{"formula": "Li2InAlF6", "sg": "No. 173", "xc": "r²SCAN", "ρ [g/cc]": 3.06, "cohesive energy [eV per atom]": 4.60}
{"formula": "FeMo(SO4)3", "sg": "P21/c", "xc": "r²SCAN", "ρ [g/cc]": 3.38, "E_hull (compound itself excluded from the hull) [meV/atom]": 17, "cohesive energy [eV per atom]": 4.65}
{"formula": "CrVO4", "sg": "No. 5", "xc": "r²SCAN", "magnetic moment per atom [μ_B/atom]": 0.50}
{"formula": "CsKCrI4", "sg": "No. 119", "xc": "r²SCAN", "computed VBM–CBM gap [eV]": 2.04}
{"formula": "Ba3TiO5", "sg": "No. 108", "xc": "r²SCAN", "computed VBM–CBM gap [eV]": 3.27}
{"formula": "Cu4SnP10", "sg": "No. 160", "xc": "r²SCAN", "volume per atom [Å³/atom]": 18.1}
{"formula": "elpasolite Cs2LiYBr6", "xc": "r2SCAN+rVV10", "formation energy [eV per atom]": -2.10}
{"formula": "DyB2O4I", "sg": "No. 2", "xc": "r2SCAN+rVV10", "formation energy [eV per atom]": -2.75}
{"formula": "EuBO3", "sg": "No. 167", "xc": "the Hubbard-I limit (on PBEsol, with multiplets scaled to measurement)", "CT energy (filled bands → 4f) [eV]": 3.05, "rare-earth valence (Hubbard-I)": 3}
{"formula": "CsHP2O6", "sg": "No. 5", "xc": "r²SCAN", "formation energy [eV per atom]": -2.19}
{"formula": "Be7Se4S3", "sg": "No. 146", "xc": "HSEsol", "computed Eg (direct) [eV]": 4.14, "ρ [g/cc]": 3.62, "E_hull (compound itself excluded from the hull) [meV/atom]": 10}
{"formula": "FeVO3(OH)", "sg": "No. 31", "xc": "a test of r2SCAN+U's magnetic order (no splitting calculated)", "HSE06-calculated average altermagnetic (AM) splitting of opposite-spin bands [eV]": 0.000}